lanthanum silver zinc arsenide (LaAgZnAs2) (P3m1)
functional: PBE+D3(BJ)
calculated smallest direct gap: 0.222 eV

CaMg2Bi2 (P-3m1), (0001) surface, 15.2 Å film
functional: PBEsol+D3(BJ)
calculated smallest direct gap: 0.667 eV

magnesium zinc sulfide (Mg4ZnS5) (C2/m)
functional: vdW-DF-cx
calculated smallest direct gap: 2.243 eV

beta-gallium monoselenide, ultrathin sheet, 3 monolayers
functional: HSE06@PBE
calculated smallest direct gap: 2.023 eV
lab value: bulk GaSe (P63/mmc): smallest direct gap 1.97 eV (powder, diffuse reflectance)

Cs2NaScF6 (Fm-3m), (110) surface, 12.1 Å film
functional: HSE06
calculated smallest direct gap: 7.792 eV

TeSe (C2)
functional: PBEsol
remark: doubtful: the gap is so narrow that the bands may be crossed or inverted
calculated smallest direct gap: 0.116 eV
lab value: Se0.5Te0.5 (alloy, P3121): optical gap 0.75 eV (approximate, nominal composition, optical absorption)

BaCa2As2 (Cmc21), (100) surface, 6.9 Å film
functional: PBEsol
calculated smallest direct gap: 0.310 eV

Al3As2Sb (Imm2)
functional: HSEsol
calculated smallest direct gap: 1.672 eV